Simulation summary

Formula & Space group & System & Theory & Average volume per atom [Å^3/atom] & experiment \\
\hline
moschelite (mercurous iodide) & I4/mmm, no. 139 & - & rev-vdW-DF2 & 36.0 & volume = 35.39 Å³/atom (diffraction) \\
alpha-silicon nitride & - & - & MACE-MPA-0+D3(BJ) (machine-learned potential) & 10.5 & volume = 10.49 Å³/atom (diffraction) \\
ordered FeSn0.25Si0.75 & R3, no. 146 & ε_[0001] = -0.5%, uniaxial & SevenNet-0 (machine-learned potential) & 12.5 & - \\
iron cobalt telluride FeCoTe2 & Imm2, no. 44 & - & PBEsol & 17.1 & - \\